We ran HSE06 on Rb₄NiO₄ [C2/m] and found that its total magnetic moment per atom is 0.2 μB/atom.
We ran HSE06 on BiOF [R3̄m] (external pressure of 9 GPa) and found that its calculated band gap E_g is 4.1 eV. Measurements on BiOF (P4/nmm) at ambient pressure find a band gap of 3.4 eV.
When CoTeBr [P21/m] is calculated with rev-vdW-DF2 (remark: doubtful), the orientationally averaged effective hole mass (harmonic average) is 1.243 m_e.
When K₂ZrF₆ [P6̄2m] is calculated with PBEsol, the shear modulus (VRH average) is 25.60 GPa, the polycrystalline Young's modulus (Hill) is 66.47 GPa, the C11 is 91.80 GPa, the C12 is 42.78 GPa and the C13 is 23.47 GPa.
When Ti3GaC [Pm-3m] (+1.5% biaxial strain in the (001) plane) is calculated with PET-OMat-S (machine-learned potential), the atomic volume is 15 Å³ per atom.
When C₄H₄O₂ [P2₁] (external pressure of 1 GPa) is calculated with DD-r2SCANH, the calculated direct band gap is 6.980 eV.
When C₁₀H₁₀Fe [P2₁/c] (external pressure of 1 GPa) is calculated with evGW0@r2SCAN, the calculated direct band gap is 5.188 eV.
When Cr6FeNi5 [Immm] is calculated with PET-OMat-S (machine-learned potential), the atomic volume is 12 Å³ per atom.
We ran r2SCAN on Ir₅NiCu₄ [P3m1] and found that its D(E) averaged from about 0.2 eV below to about 0.2 eV above E_F is 1.026 states/eV per atom.
We ran PET-OMat-S (machine-learned potential) on CoAu2In2 [P-3m1] (remark: without LO-TO splitting) and found that its ω_max(Γ) is 141 cm-1.
When HfNbSe₃Te [Pm] is calculated with HSE06, the calculated band gap E_g is 0.0 eV.
We ran r2SCAN+D3(BJ) on BiNSe₂F₆ [Cmmm] (remark: doubtful: two programs disagree under rev-vdW-DF2) and found that its orientationally averaged effective hole mass (harmonic average) is 0.427 m_e.
When In₅GaN₃As₃ [P3m1] (external pressure of 5 GPa) is calculated with r2SCAN, the a-axis length is 3.495 angstrom, the lattice constant c is 18.48 angstrom, the crystal density is 7.735 g/cm³, the mean NN distance is 2.474 angstrom, the distance from nitrogen to the closest atom in its first coordination shell is 2.352 angstrom and the d_max from N to its first coordination shell is 2.409 angstrom.
When Mn3Co2Pt3Ni4 [P2/m] is calculated with PET-OMat-S (machine-learned potential) (remark: without LO-TO splitting), the ω_max(Γ) is 259 cm-1.
When PbMoO₄ [I4₁/a] (external pressure of 16 GPa) is calculated with PBEsol, the orientationally averaged effective hole mass (harmonic average) is 0.912 m_e, the C11 is 173.7 GPa, the C12 is 171.2 GPa, the C13 is 98.25 GPa and the C33 is 150.3 GPa. In experiments on PbMoO4 (I41/a) at ambient pressure, the C11 is 109 GPa (ultrasound velocities), the C12 is 68 GPa (ultrasound velocities), the C13 is 53 GPa (ultrasound velocities) and the C33 is 92 GPa (ultrasound velocities).
When ZnAl₂O₄ [Cmcm] is calculated with LDA (remark: doubtful: it includes the strain energy of another functional's geometry), the ΔE_f is -2.9 eV per atom. Experimentally, ZnAl2O4 (cubic, Fd-3m) has a formation enthalpy of -2067 kJ/mol.
We ran PET-OMat-S (machine-learned potential) on MgIrNiIn [F4̄3m] and found that its lowest q = 0 optical phonon frequency ν_opt (minus sign if imaginary) is 122.7 cm-1.
When In6GaBi [P4/mmm] (+1.5% biaxial strain in the (100) plane) is calculated with optPBE-vdW, the D(E) averaged from about 0.2 eV below to about 0.2 eV above E_F is 0.459 states/eV per atom.
When InAl3BP5 [R3m] is calculated with LDA, the ΔE_f is -0.3 eV per atom.
When MnZr₃O₈ [R3̄m] (at the lattice parameters of MnRh₃O₈) is calculated with HSE06+BSE, the binding energy of the lowest zero-momentum exciton is 1.401 eV.
We ran r2SCAN on VIn₄ [Im3̄m] and found that its atomic volume is 25 Å³ per atom.
When Zr2Br5Cl [Amm2] is calculated with PBEsol+SOC (remark: doubtful: the gap is so narrow that the bands may be crossed or inverted), the calculated band gap E_g is 0.1 eV.
When MnGaO3 [P63/mmc] is calculated with HSE06, the total magnetic moment per atom is 0.8 μB/atom.
We ran r2SCAN on BaLuP₂O₈ [P3̄m1] ((0001) in-plane biaxial strain of -2%) and found that its calculated band gap E_g is 0.0 eV.
We ran LDA on YZn₂In [Cmcm] and found that its D(E) averaged from about 0.2 eV below to about 0.2 eV above E_F is 0.345 states/eV per atom.
We ran LDA on Co₄Rh [I4/m] and found that its total magnetic moment per atom is 1.2 μB/atom.
We ran HSE06 on β-Al₂TiO₅ (-1% strain applied along the [001] axis) and found that its calculated direct band gap is 4.949 eV.
When Lu₂SSe₂ [Immm] (+1% strain applied along the [001] axis) is calculated with PBEsol, the atomic volume is 25 Å³ per atom.
When C₂₆H₁₀F₂N₄S₂ [P1̄] (external pressure of 3 GPa) is calculated with LDA, the effective mass of electrons is 0.90 m_e.
We ran MACE-MPA-0 (machine-learned potential) on Ta6W5Co [Immm] and found that its shear modulus (VRH average) is 104.9 GPa, its polycrystalline Young's modulus (Hill) is 280.6 GPa, its isotropic Poisson ratio (VRH) is 0.337, its polycrystalline P-wave velocity is 4.990 km/s, its transverse acoustic velocity v_T in polycrystalline form is 2.474 km/s and its elastic-constant Debye temperature T_D is 323.7 K.
When TaRe₂S₂Se₄ [P3m1] is calculated with r2SCAN+D3(BJ), the D(E) averaged from about 0.2 eV below to about 0.2 eV above E_F is 0.829 states/eV per atom.
When UReB₃ [P6₃/mmc] (+2.4% strain applied along the [112̄0] axis) is calculated with MACE-MPA-0 (machine-learned potential), the energy relative to the unstrained structure is 9.592 meV atom⁻¹ and the applied uniaxial stress (σ > 0 for tension) is 11.16 GPa.